DFT results

Compound; Space group; Theory; Volume per atom [Å³/atom]; expt.
tetragonal yttrium orthophosphate; -; vdW-DF2; 12.6; volume = 11.90 Å³/atom (diffraction)
thallium bismuth telluride; R-3m, no. 166; LAK; 39.0; -
δ-yttrium dihydride; Fm-3m, no. 225; revPBE+D3; 11.3; volume = 12.02 Å³/atom (diffraction)
orthorhombic silver niobium oxide; Pbcm, no. 57; LAK; 12.8; volume = 12.15 Å³/atom (292 K, diffraction)
Hg3Tl2Se4; C2/c, no. 15; r²SCAN+D3; 28.0; volume = 27.26 Å³/atom (293 K, diffraction)
CaC2-type lutetium dicarbide; I4/mmm, no. 139; HSE06; 12.9; -
Au3Tm; Pmmn, no. 59; AM05; 18.6; volume = 18.83 Å³/atom (diffraction)
Cs2HfF6; P-3m1; SCAN; 19.2; volume = 19.65 Å³/atom (diffraction)